Calculated properties

In experiments on Mn3Ge (P63/mmc), the ordered moment is 2.5 μB (for Mn, roughly, at 100 K, by neutron diffraction, on a powder).
Q: What does AM05 give for hexagonal Mn3Ge (P63/mmc) (+2.4% strain applied along the [1-100] axis)?
A: The near-Fermi-level density of states (DOS, window half-width ≈ 0.2 eV) is 1.273 states/eV per atom, the spin polarisation in the vicinity of the Fermi level is 47.61 % and the highest spin moment of any atom is 1.461 μB.

Task: estimate the OFR2 result for tetragonal LaCoSn6 (P4/mmm).
Answer: near-Fermi-level density of states (DOS, window half-width ≈ 0.2 eV) 0.802 states/eV per atom

Q: What does BLYP give for tetragonal Ba2HfTaO6 (P4/mmm) (+2% biaxial strain parallel to (110))?
A: The near-Fermi-level density of states (DOS, window half-width ≈ 0.2 eV) is 0.246 states/eV per atom.

Task: estimate the MS-B86bl result for tetragonal CoPdSi (P4/nmm).
Answer: near-Fermi-level density of states (DOS, window half-width ≈ 0.2 eV) 0.458 states/eV per atom